compound; space group; case; theory; volume [Å³/atom]; expt.
GeHfMo; I4mm; -; MACE-MPA-0 (machine-learned potential); 17; -
AlMn2Nb; Fm-3m; -; PW91; 13; -
O7TeZn4; F-43m; -; PBEsol; 13; -
Al4Ni3; C2/m; -0.5% uniaxial strain parallel to [010]; LDA; 13; -
Al2LaLuO6; Pmma; -; SevenNet-0 (machine-learned potential); 11; -
As2BaGa2; P2_1/c; -; PET-OMAD-S (machine-learned potential); 25; volume = 25.62 Å³/atom (200 K, diffraction)
Ag2Pd; Immm; under an applied pressure of 3 GPa; EAM (force field); 16; -
KW3O9; P6mm; -; PBE; 14; -
AgCl (silver monochloride); P6_3mc; -; PET-OMat-S (machine-learned potential); 28; AgCl (Fm-3m): volume = 21.33 Å³/atom (diffraction)
hexagonal diamond (carbon); -; -2% biaxial strain parallel to (0001); MACE-MPA-0 (machine-learned potential); 6; unstrained C (P63/mmc): volume = 5.66 Å³/atom (diffraction)
Hf3ZrS5Se3; Cm; +1% biaxial strain in the (100) plane; PBE+D3(BJ); 23; -
fcc metallic silver; -; -; PBE+D2; 17; volume = 17.06 Å³/atom (diffraction)
FeGe2Pt; P2_1; -2.4% biaxial strain parallel to (001); PET-OMat-S (machine-learned potential); 15; -
BaPb2As2O8; P1; -1% biaxial strain in the (010) plane; PBEsol; 15; -
K2O7Zn6; P4_2/mnm; +0.75% biaxial strain parallel to (100); SevenNet-l3i5 (machine-learned potential); 14; unstrained K2O7Zn6 (P42nm): volume = 13.20 Å³/atom (diffraction)
ordered ZnS0.5Se0.5; Ima2; -; MACE-MPA-0 (machine-learned potential); 22; -
ordered Cd0.5Zn0.5C2N2S2; I-4; +2.4% uniaxial strain parallel to [001]; PBEsol; 21; -
rock-salt GeTe; Fm-3m; -; r2SCAN; 26; volume = 26.81 Å³/atom (diffraction)
ZrBr (zirconium(I) bromide); R-3m; +1.6% biaxial strain parallel to (0001); PBE+D3(BJ); 25; unstrained ZrBr (R-3m): volume = 24.86 Å³/atom (diffraction)
CO5Sb2; Imm2; under an applied pressure of 3 GPa; LDA; 12; -
ordered W0.5Mo0.5N; Pmma; +3% uniaxial strain parallel to [010]; SevenNet-l3i5 (machine-learned potential); 10; -
wurtzite indium monoantimonide; -; -; LDA; 33; InSb (F-43m): volume = 33.98 Å³/atom (diffraction)
BiScO3 (bismuth scandium oxide); R3c; -; PBEsol; 13; BiScO3 (C2): volume = 13.73 Å³/atom (diffraction)
Ga8Ni4Sr; I4/mmm; -; PBE; 15; -